{"formula": "Pb2O3", "sg": "P21/c", "case": "compare: mixture", "xc": "PBEsol", "volume calculated with the PBEsol functional [Å3/atom]": 15.44, "E_form at the PBEsol level [eV/atom]": -1.000, "experiment": "volume 15.28 Å³/atom (diffraction), formation enthalpy -491.7 kJ/mol, or -1.019 eV/atom (298 K)"}